Compound	Space group	System	Theory	Remark	Highest zone-center phonon [cm⁻¹]	experimental value
BaSrAs2	P-6m2	-	DFT (PBEsol)	without LO-TO splitting	196	-
InNi2Zn	P4/mmm, #123	-	HSE06 hybrid DFT	without LO-TO splitting	233	-
HgCdMg2Te4	I-4, #82	-	DFT (PBEsol)	without LO-TO splitting	254	-
CaS2	Immm, #71	-	HSE06 hybrid DFT	without LO-TO splitting	502	-
Pt8B3C	P422, #89	using the Fe8B3C cell parameters	DFT (PBEsol)	without LO-TO splitting	773	-
Ga3In3As4P2	P3m1, #156	-	DFT (PBEsol)	without LO-TO splitting	347	-
TiHfCa2Sb4	P2/m, #10	-	DFT (PBEsol)	without LO-TO splitting	213	-
zinc-blende AlAs	-	(001)-plane biaxial strain: -1.5%	DFT (PBEsol)	without LO-TO splitting	362	unstrained AlAs (zinc blende, F-43m): highest zone-centre phonon = 363 cm⁻¹ (Raman)
Ga2B2AsBi3	C2	-	SevenNet-0 (machine-learned potential)	doubtful: it relaxed to a cell whose proportions differ from the given one's by over 8%; without LO-TO splitting	589	-
AlNiCo2	P4/mmm, #123	-1% axial strain in the [110] direction	HSE03	without LO-TO splitting	337	-
Sn3Co2	P-3m1, #164	-	HSE06 hybrid DFT	without LO-TO splitting	234	-
post-perovskite MgGeO3	-	(100)-plane biaxial strain: +0.5%	r2SCAN meta-GGA	without LO-TO splitting	741	unstrained MgGeO3 (R-3): highest zone-centre phonon = 719 cm⁻¹ (powder, 293 K, Raman spectroscopy)